Cu(IO3)2 (P21): theory against experiment

Néel temperature. Calculations give 8.6 K with r2SCAN. In the lab it is 8 K (by magnetic susceptibility, on a powder).

Curie-Weiss temperature. Calculations give 1.8 K with r2SCAN. Measurements give -2.5 K (fitted from 8 to 300 K, by magnetic susceptibility, on a powder).

Density. Calculations give 5.43 g/cm³ with r²SCAN+rVV10, 5.19 g/cm³ with r2SCAN, 5.19 g/cm³ with r²SCAN+U, 5.34 g/cm³ with r²SCAN+D4 and 5.43 g/cm³ with r²SCAN+U+rVV10. Measurements give 5.275 g/cm³ (α, monoclinic).